Calculated properties

At the r²SCAN level, CaNiIn2 [Cmcm] shows a net magnetic moment μ of 0.00 μB per atom.

At the r2SCAN+rVV10 level, monoclinic NaSrPS4 [P21/m] shows a net magnetic moment μ of 0.00 μB per atom.

At the r²SCAN level, half-Heusler TiCoSb [F-43m] shows a net magnetic moment μ of 0.00 μB per atom.

At the GGA-PBEsol level, CuTi4Se8 [P-3m1] shows a net magnetic moment μ of 0.00 μB per atom.

According to r2SCAN+rVV10, tetragonal ScIn3S6 [I41/amd] has a net magnetic moment μ of 0.00 μB per atom.

According to r²SCAN, Cr5Si [Cmmm] has a net magnetic moment μ of 0.00 μB per atom.

At the r²SCAN level, orthorhombic MnFeB2 [Pmc21] shows a net magnetic moment μ of 1.09 μB per atom. Measurements on MnFeB2 (alloy, Pnma) find a saturation moment per atom of 0.6816 μB (magnetometry).

At the r2SCAN+rVV10 level, Hg3BeTe4 [I-42m] shows a net magnetic moment μ of 0.00 μB per atom.

At the r2SCAN+U level, O'3-NaNiO2 shows a net magnetic moment μ of 0.00 μB per atom.

According to r²SCAN, YFe3 [R-3m] has a net magnetic moment μ of 1.62 μB per atom. As measured, YFe3 (R-3m) has a saturation moment per atom of 1.25 μB.

According to r²SCAN, orthorhombic Sr8Cu3In4N5 [Immm] has a net magnetic moment μ of 0.00 μB per atom.

At the GGA-PBEsol level, monoclinic Sc6S5 [C2/m] shows a net magnetic moment μ of 0.00 μB per atom.